Calculated properties

| Crystal | Symmetry | System | experiment | Functional | Remark | Result |
|---|---|---|---|---|---|---|
| IrZn2 | Fm-3m, #225 | - | IrZn2 (phase not stated): band gap = 0 eV (a metal, no gap) | N12-SX | - | calculated energy gap 0.0 eV |
| Cu4AlGaS6 | Cm, #8 | +2.4% equibiaxial strain in (001), other strain components zero | - | LDA | - | mean density of states in a window of roughly ±0.4 eV centred on EF 0.545 states/eV per atom |
| ScCuSe2 | P-421m | - | - | HSE06 | - | lowest q = 0 optical phonon frequency ν_opt (minus sign if imaginary) 69.89 1/cm |
| K2ThCu2S4 | C2/m | at 3 GPa | - | HISS | without LO-TO splitting | highest phonon wavenumber at q = 0 (without LO–TO splitting) 331 1/cm |
| Cd2Si2P3As | C2, #5 | - | - | r²SCAN | - | calculated energy gap 1.5 eV |
| Pb2Sn3HgS6 | Cm | - | - | vdW-DF-cx | doubtful | mh* (harmonic average over directions) 0.578 mₑ |
| Ca4NAsTe | Cmcm, #63 | - | - | HISS | - | calculated energy gap 1.9 eV |
| Ag2CuSn | Pmmm | - | - | BEEF-vdW | - | atomic volume 19 Å³ per atom |
| Fr2KTl3Cl6 | Amm2, #38 | - | - | PET-MAD-S 1.6 (machine-learned potential) | - | enthalpy of formation -1.7 eV/atom |
| CuZnGa | P-62m, #189 | lattice parameters set to IrZnGa values | - | r²SCAN | doubtful | mean density of states in a window of roughly ±0.2 eV centred on EF 0.241 states/eV per atom |
| TaMo5Ir2 | P-4m2, #115 | - | - | MS2 | - | mean density of states in a window of roughly ±0.2 eV centred on EF 1.071 states/eV per atom |
| WSi | P4/nmm, #129 | uniaxially strained by +2% along [100] | - | r²SCAN | - | atomic volume 14 Å³ per atom |
| rock-salt SrO | Fm-3m | -2.4% uniaxial strain along [111] | unstrained SrO (Fm-3m): volume = 17.18 Å³/atom (diffraction) | PBEsol | - | atomic volume 17 Å³ per atom |
| BN (boron nitride) | Fmm2, #42 | +2% biaxial strain parallel to (010) | unstrained BN (hexagonal, P63/mmc): band gap = 6.4 eV (approximate) | LDA | - | calculated energy gap 3.1 eV |
| SrCaIr4Ge4 | Cmmm, #65 | +1.5% biaxial strain parallel to (001) | - | HSE06 | - | calculated energy gap 0.0 eV |
| Sc3In3HfSe8 | R-3m | - | - | PBEsol | - | Hill-averaged shear modulus GH 27.61 GPa; Hill Young's modulus EH 67.31 GPa; elastic stiffness c11 84.27 GPa; elastic stiffness c12 20.56 GPa; elastic stiffness c13 20.27 GPa; elastic stiffness c33 69.67 GPa |
| V2Pd | Fmmm, #69 | - | - | HSE12s | - | atomic volume 13 Å³ per atom |
| Zr4TiNb3Ge4 | I-42m, #121 | - | - | PET-MAD-S 1.6 (machine-learned potential) | - | lowest q = 0 optical phonon frequency ν_opt (minus sign if imaginary) 82.20 1/cm |
| Mo2GaC | R3m, #160 | - | - | SevenNet-0 (machine-learned potential) | - | elastic stiffness c44 39.39 GPa; Poisson's ratio from the Hill-averaged bulk and shear moduli 0.369; polycrystalline longitudinal sound velocity 5.389 km s⁻¹; aggregate shear-wave velocity VS 2.458 km s⁻¹; elastic-constant Debye temperature TD 345.7 K |
| VF5 (vanadium(V) fluoride) | Cc, #9 | external pressure of 1.5 GPa | - | r2SCAN+D3(BJ) | without LO-TO splitting | highest phonon wavenumber at q = 0 (without LO–TO splitting) 847 1/cm |
| Sr2CN2F2 | P-3m1, #164 | - | - | GLLB-SC | doubtful | mh* (harmonic average over directions) 6.787 mₑ |
| PbSe2 (lead diselenide) | I4/mcm, #140 | - | - | PBEsol | without LO-TO splitting | highest phonon wavenumber at q = 0 (without LO–TO splitting) 259 1/cm |
| RbKZn2F6 | Fm-3m, #225 | - | - | r²SCAN | - | atomic volume 14 Å³ per atom |
| LuTl2InCl6 | R3 | - | - | HSE06 | without LO-TO splitting | highest phonon wavenumber at q = 0 (without LO–TO splitting) 261 1/cm |
| Zr4InGa | I422, #97 | - | - | PBEsol | - | mean density of states in a window of roughly ±0.2 eV centred on EF 0.967 states/eV per atom; Hill-averaged shear modulus GH 51.30 GPa; Hill Young's modulus EH 133.1 GPa; elastic stiffness c11 150.1 GPa; elastic stiffness c12 87.70 GPa; elastic stiffness c13 83.60 GPa |
| SeS (selenium monosulfide) | P1, #1 | +3% equibiaxial strain in (010), other strain components zero | - | rVV10 | doubtful: it relaxed to a cell whose proportions differ from the given one's by over 8% | calculated energy gap 0.8 eV |
| Ti6HfV2In3 | Cmmm, #65 | - | - | PBEsol | - | lowest q = 0 optical phonon frequency ν_opt (minus sign if imaginary) -39.38 1/cm |
| TiMoGe4 | F222, #22 | - | - | r²SCAN | - | D_calc 7.753 g/cm³; mean NN distance 2.586 Å; a-axis length 4.896 Å; length of lattice vector b 8.716 Å; cell length c 8.720 Å; mean distance d_avg of the 10 nearest atoms from the Mo site 2.772 Å |
| AgBa2TlI6 | R3, #146 | - | - | PET-MAD-S 1.6 (machine-learned potential) | - | lowest q = 0 optical phonon frequency ν_opt (minus sign if imaginary) 27.24 1/cm |
| Ba2AsI | R3m, #160 | - | - | r²SCAN | - | D_calc 4.676 g/cm³; mean NN distance 3.370 Å; a-axis length 4.774 Å; cell length c 25.72 Å; mean distance d_avg of the 3 nearest atoms from the Ba site 3.253 Å |
| InAsO2 | R-3m, #166 | - | - | HSE06 | - | lowest q = 0 optical phonon frequency ν_opt (minus sign if imaginary) -162.7 1/cm |
| CaIrMnSi2 | I-4m2, #119 | - | - | optB88-vdW | - | total magnetic moment per atom 0.5 μB/atom |